Calculated properties

When CaY2SnTe2 (P-3m1) is calculated with hybrid DFT (HSE06), the calculated band gap is 0.0 eV.
We ran DFT-PBE on lead(II) arsenate (Pb3(AsO4)2) (No. 5) and found that its calculated band gap is 3.4 eV.
We ran DD-r²SCANH with spin-orbit coupling on CsAu3S2 (No. 164) and found that its calculated band gap is 2.9 eV.
We ran DFT (r2SCAN) on dititanium nitride (Ti2N) (No. 186) and found that its calculated band gap is 0.0 eV.
When TlAs (No. 19) is calculated with hybrid DFT (HSE06), the calculated band gap is 0.5 eV.
When LuCuSe2 (No. 156) is calculated with hybrid DFT (HSE06), the calculated band gap is 2.1 eV.
When Rb17Gd5O16 (No. 2) is calculated with DFT (r2SCAN), the calculated band gap is 1.9 eV.
We ran DFT-PBE on Cs3EuI5 (No. 140) and found that its calculated band gap is 1.2 eV.
When Y4Mg3Co2 (No. 10) is calculated with DFT (r2SCAN), the calculated band gap is 0.0 eV.
We ran DFT (r2SCAN) on Na2Fe3O6 (No. 2) and found that its calculated band gap is 1.0 eV.
We ran DFT (r2SCAN) on ScMn2H4 (No. 88) and found that its calculated band gap is 0.0 eV.
When Tl2C6S (No. 166) is calculated with hybrid DFT (HSE06), the calculated band gap is 0.0 eV.
When Rb2Ni3Se4 (No. 69) is calculated with GW (G₀W₀@r²SCAN), the calculated band gap is 1.3 eV.
We ran hybrid DFT (HSE06) on Cs2PdI5Br (Fmm2) and found that its calculated band gap is 0.9 eV.
Experiment gives CdTe (phase not stated) a band gap of 1.44 eV (298 K, one of two polymorphs). When cadmium telluride (CdTe) (No. 181) is calculated with hybrid DFT (HSE06), the calculated band gap is 0.8 eV.
Experimentally, RbCd(CO3)F (P-6m2) has an optical gap of 5.05 eV (powder, diffuse reflectance). When RbCd(CO3)F (No. 187) is calculated with hybrid DFT (HSE06), the calculated band gap is 3.6 eV.